Computed values

crystal & symmetry & lab value & functional & remark & result \\
\hline
cubic Mn$_{5}$Si$_{3}$O$_{12}$ & Ia-3d & - & r2SCAN+rVV10 & - & spin moment at the Mn site 4.36 μ_B \\
hexagonal Mn$_{5}$Si$_{3}$ & - & ordered moment 2.3 μB (for Mn, the largest of the sites' moments) & revPBE & - & spin moment at the Mn site 2.81 μ_B \\
half-Heusler MnPtSn & F-43m & ordered moment 3.52 μB (cubic half-Heusler, for Mn, 2 K, powder neutron diffraction) & BLYP & - & spin moment at the Mn site 3.80 μ_B \\
tetragonal zinc manganese oxide & I4$_{1}$/amd & - & r²SCAN & - & spin moment at the Mn site 3.23 μ_B \\
orthorhombic sodium trifluoromanganate & Pnma & - & HSEsol & - & spin moment at the Mn site 4.22 μ_B \\
rutile manganous fluoride & - & ordered moment 5 μB (rutile, for Mn) & HSEsol & - & spin moment at the Mn site 4.23 μ_B \\
helvite (Be$_{3}$Mn$_{4}$Si$_{3}$O$_{12}$S) & - & - & BLYP & - & spin moment at the Mn site 3.97 μ_B \\
hauerite (manganese disulphide) & Pa-3 & ordered moment 5 μB (pyrite, for Mn) & PBE0 & - & spin moment at the Mn site 4.43 μ_B \\
trigonal SrMn$_{2}$As$_{2}$ & P-3m1 & ordered moment 3.6 μB (trigonal CaAl2Si2-type, for Mn, neutron diffraction) & PBE+D3 & - & spin moment at the Mn site 3.41 μ_B \\
Cu$_{2}$MnAl Heusler alloy & - & ordered moment 4 μB (Heusler, for Mn) & r2SCANh & - & spin moment at the Mn site 3.88 μ_B \\
MnSO4 & Cmcm & ordered moment 4.8 μB (orthorhombic, for Mn, 4.2 K) & vdW-DF3-opt2 & - & spin moment at the Mn site 4.10 μ_B \\
monoclinic manganese tungsten oxide & P2/c & ordered moment 4.6 μB (for Mn, at a low temperature, by neutron powder diffraction, on a polycrystal) & PBE0 & - & spin moment at the Mn site 4.20 μ_B \\
cubic perovskite potassium trifluoromanganate & - & ordered moment 5 μB (perovskite, for Mn) & optB86b-vdW & - & spin moment at the Mn site 4.12 μ_B \\
mullite-type BiMn$_{2}$O$_{5}$ & - & - & r2SCAN+D3 & - & spin moment at the Mn site 3.17 μ_B \\
spinel manganese thiochromite & Fd-3m & ordered moment 4.7 μB (for Mn, at 4.2 K, by neutron diffraction), ordered moment 3 μB (powder, for Cr, 4.2 K, neutron diffraction) & HSE & - & spin moment at the Mn site 4.30 μ_B; spin moment at the Cr site 2.93 μ_B \\
tetragonal MnNi & P4/mmm & MnNi (tetragonal, P4/mmm): ordered moment 4 μB (for Mn, 0 K) & optB88-vdW & - & spin moment at the Mn site 3.03 μ_B; spin moment at the Ni site 0.00 μ_B \\
Bi2MnTe4 & R-3m & ordered moment 4.04 μB (for Mn, 10 K, neutron powder diffraction) & LAK & - & spin moment at the Mn site 4.53 μ_B \\
triclinic K$_{2}$Mn(SO$_{4}$)$_{2}$·2H$_{2}$O & P-1 & - & AM05 & - & spin moment at the Mn site 4.16 μ_B \\
Heusler Ru2MnSi & Fm-3m & - & r2SCAN0 & - & spin moment at the Mn site 3.84 μ_B \\
Heusler Ru2MnGa & Fm-3m & - & PBE+D3 & - & spin moment at the Mn site 2.49 μ_B \\
alpha-MnS & Fm-3m & ordered moment 5 μB (α, for Mn, 4.2 K) & r2SCAN0 & - & spin moment at the Mn site 4.49 μ_B \\
monoclinic manganese thiophosphate & C2/m & ordered moment 4.43 μB (monoclinic layered, antiferromagnetic, for Mn, neutron powder diffraction) & B3LYP & it relaxed far from the starting structure & spin moment at the Mn site 4.46 μ_B \\
orthorhombic barium manganese tetrafluoride & Cmc2$_{1}$ & ordered moment 4.8 μB (for Mn, neutron diffraction) & vdW-DF3-opt2 & - & spin moment at the Mn site 4.07 μ_B \\
tetragonal Mn$_{7}$SiO$_{12}$ & I4$_{1}$/acd & - & r2SCAN0 & - & spin moment at the Mn site 4.31 μ_B \\